With PBEsol, we obtain for α-quartz-type BeF<sub>2</sub> (+1.5% equibiaxial strain in (0001)) a static relative permittivity of 3.5.
In experiments on Ni (Fm-3m), the C12 is 152 GPa (single crystal, 293 K, adiabatic), the C44 is 118.5 GPa (single crystal, 298 K, demagnetised) and the ordered moment is 0.6 μB (fcc, for Ni, 0 K, neutron diffraction). Calculations on fcc Ni with revPBE yield an elastic stiffness constant C<sub>12</sub> of 147.5 GPa, an elastic stiffness constant C<sub>44</sub> of 125.5 GPa and a maximum site-projected spin moment of 0.660 μ_B.
With PBEsol, we obtain for MoAs (space group I41md) a V/N of 15.9 Å³/atom.
With WC, we obtain for spinel In<sub>2</sub>CdO<sub>4</sub> (space group Fd-3m, no. 227) a theoretical band gap of 0.79 eV.
With PBE, we obtain for CdPb<sub>5</sub>Te<sub>6</sub> (space group C2/m, no. 12) (+3% axial strain in the [010] direction) a V/N of 34.6 Å³/atom.
Calculations on MoPtNiAl3 (space group Amm2) (+1.2% uniaxial strain along [100]) with PBEsol yield a V/N of 13.8 Å³/atom.
Calculations on ordered Si<sub>0.5</sub>Sn<sub>0.5</sub> (space group P6<sub>3</sub>/mmc, no. 194) with PBE yield a density of states within about 0.2 eV of the Fermi energy of 0.522 states/eV per atom, a mean Fermi speed of 9.463 10⁵ m/s and an energy relative to the P2/c phase of 104.8 meV/atom.
Calculations on ScInPI (space group P4mm, no. 99) with LDA yield a ΔH<sub>f</sub> of -0.72 eV per atom.
With RPBE, we obtain for GeSi<sub>2</sub>N<sub>4</sub> (space group Pm, no. 6) a conduction-band effective mass of 0.40 m_e.
With MACE-MPA-0 (machine-learned potential), we obtain for ordered LuTa<sub>0.5</sub>Nb<sub>0.5</sub>O<sub>4</sub> (space group C2, no. 5) a ΔH<sub>f</sub> of -3.38 eV per atom.
With LDA, we obtain for ordered W<sub>0.75</sub>Mo<sub>0.25</sub>O<sub>3</sub> (space group I4mm, no. 107) (+2% axial strain in the [110] direction) a strain averaged over the two transverse directions of -0.709 %.
With r2SCAN, we obtain for MnBi2O4 (space group P4/ncc) a magnetization M of 0.00 μ_B/atom.
Measurements on Rh (Fm-3m) find a shear modulus of 150 GPa (fcc), a Young's modulus of 370 GPa, a C11 of 412.6 GPa (single crystal, 300 K), a C12 of 193.5 GPa (single crystal, 300 K), a C44 of 184.1 GPa (single crystal, 300 K) and a Poisson's ratio of 0.27. Calculations on Rh (space group Fm-3m) with GFN1-xTB (tight binding) yield a polycrystalline shear modulus in the Voigt-Reuss-Hill approximation of 87.82 GPa, a polycrystalline Young's modulus (Hill) of 229.0 GPa, an elastic stiffness constant C<sub>11</sub> of 300.4 GPa, an elastic stiffness constant C<sub>12</sub> of 141.2 GPa, an elastic stiffness constant C<sub>44</sub> of 93.76 GPa and a ν<sub>H</sub> of 0.304.
Calculations on ordered AlP<sub>0.5</sub>As<sub>0.5</sub> (space group R3m, no. 160) with GFN1-xTB (tight binding) yield a V/N of 21.4 Å³/atom.
With revPBE, we obtain for Ti5Cr2N7 (space group C2/m) (C2/m order with 48% unlike pairs) (remark: doubtful: it includes the strain energy of another functional's geometry) a ΔH<sub>f</sub> of -1.20 eV per atom.
With HSE06@PBE, we obtain for SnPb<sub>2</sub>I<sub>6</sub> (space group P-3m1, no. 164) (+1.5% equibiaxial strain in (0001)) a theoretical lowest direct bandgap of 2.516 eV.
With PET-OMAD-S (machine-learned potential), we obtain for TaWVC<sub>3</sub> (space group P3m1, no. 156) a K<sub>0</sub> of 317 GPa.
Calculations on HfSrO<sub>3</sub> (space group Imma, no. 74) (-1.5% equibiaxial strain in (001)) with PBE yield a conduction-band effective mass of 0.59 m_e.
In the lab, unstrained SnS1.25Se0.75 (alloy, P-3m1) shows an optical gap of 1.71 eV (300 K, piezoreflectance). Calculations on ordered SnS<sub>1.25</sub>Se<sub>0.75</sub> (space group P3m1, no. 156) (-1% equibiaxial strain in (0001)) with PBE+D3(BJ) yield a theoretical lowest direct bandgap of 0.720 eV.
Calculations on an atomically thin sheet of MoW<sub>2</sub>S<sub>6</sub> (uniaxial ε = +2.4% along the shortest lattice translation) with PBE yield an electron affinity of 4.06 eV.
With PBE, we obtain for TiHf<sub>3</sub>CN<sub>3</sub> (space group I4mm, no. 107) a ΔH<sub>f</sub> of -1.53 eV per atom.
Calculations on ZnAlInO<sub>4</sub> (space group R3m, no. 160) (+2% equibiaxial strain in (0001)) with LDA yield a conduction-band effective mass of 0.24 m_e.
Calculations on TiZnO<sub>3</sub> (space group Pna2<sub>1</sub>, no. 33) (+3% biaxial strain in (001), no Poisson relaxation) with PET-OMat-S+D3(BJ) (machine-learned potential) yield an E<sub>strained</sub> − E<sub>unstrained</sub> of 17.75 meV/atom and a mean in-plane normal stress in the tension-positive convention of 8.248 GPa.
Measurements on Se (P3221) find a highest zone-centre phonon of 237 cm⁻¹ (trigonal selenium, single crystal, A1, Raman). With PBE, we obtain for trigonal Se (space group P3221) (remark: without LO-TO splitting) a top zone-centre optical mode of 230 1/cm.